According to r2SCAN+rVV10, La6AgN3 in P21/m, monoclinic has an average volume per atom of 25.2 Å3/atom.

At the r2SCAN+rVV10 level, La2MgCoBi in P4/mmm, tetragonal shows an average volume per atom of 26.6 Å3/atom.

At the r2SCAN level, La8Ru2Rh3 in C2/m, monoclinic shows an average volume per atom of 30.1 Å3/atom.

At the r2SCAN level, TbSnGe in Cmcm shows an average volume per atom of 23.9 Å3/atom.

In experiments on CuPO3F·2H2O (P21/c), the volume is 10.51 Å³/atom (293 K, diffraction). At the r2SCAN+U+rVV10 level, CuPO3F·2H2O in P21/c, monoclinic shows an average volume per atom of 10.0 Å3/atom.

At the r2SCAN level, Ag2Zn3Al2 in C2/m, monoclinic shows an average volume per atom of 15.9 Å3/atom.

According to r2SCAN+rVV10, Fr3AuCl2 in Immm, orthorhombic has an average volume per atom of 45.0 Å3/atom.

Experiment gives Li4RhH5 (Cmcm) a volume of 7.78 Å³/atom (diffraction). According to r2SCAN, Li4RhH5 in I4/mmm has an average volume per atom of 8.2 Å3/atom.